Simulation summary

r2SCAN+rVV10 predicts that CdCl2 (R-3m) (remark: the highest of several in any direction) has a LO phonon frequency at Γ of 238 1/cm.
r²SCAN predicts that alpha-MnS has a cell parameter a of 5.168 angstrom. Experiment gives MnS (Fm-3m) a = 5.22 Å (α, cF8).
LDA gives PbO (P4/nmm) a formation energy from the elements of -1.29 eV atom⁻¹. As measured, it has a formation enthalpy of -219 kJ/mol (litharge, 298 K).
BLYP gives manganosite (MnO) (remark: without LO-TO splitting) a highest optical phonon frequency at Γ of 141 1/cm. Experimentally, it has a highest zone-centre phonon of 262.1 cm⁻¹ (rock salt, paramagnetic, 300 K, inelastic neutron scattering).
r2SCAN-L predicts that alpha-CsCl (Pm-3m) (remark: without LO-TO splitting) has a highest optical phonon frequency at Γ of 97 1/cm. In the lab, CsCl (Pm-3m) shows a highest zone-centre phonon of 101 cm⁻¹ (film, far-infrared transmission).
SCAN predicts that Cs3Sb2Br9 (P-3m1) has a cell volume per atom of 37.8 Å3/atom. As measured, it has a volume of 37.80 Å³/atom (diffraction).
r2SCANh predicts that SiP2O7 (Pa-3) has a cell parameter a of 7.645 angstrom. As measured, it has a = 7.46 Å (cubic high-temperature form, X-ray powder diffraction).
PBE gives orthorhombic As2O5 a cell volume per atom of 12.8 Å3/atom. Measurements on As2O5 (P212121) find a volume of 12.07 Å³/atom (diffraction).
HSE06 predicts that Ba3Bi2TeO9 (P-3c1) (on the r2SCAN structure) has a theoretical band gap of 3.11 eV.
r2SCANh gives tetragonal TlS (I4/mcm) (on the r2SCAN+rVV10 structure) a theoretical band gap of 1.11 eV. Experimentally, it has a band gap of 0.9 eV.
vdW-DF3-opt2 gives Ba3P3O10Cl (Pca21) a cell parameter a of 14.189 angstrom, a unit-cell edge length b of 5.571 angstrom and a unit-cell parameter c of 14.167 angstrom. As measured, it has a = 14.277, b = 5.597, c = 14.159 Å (293 K, diffraction, on the paper's own axes).
r²SCAN predicts that B2 RhGa has a cell parameter a of 3.006 angstrom. In the lab, it shows a = 3.01 Å (CsCl type).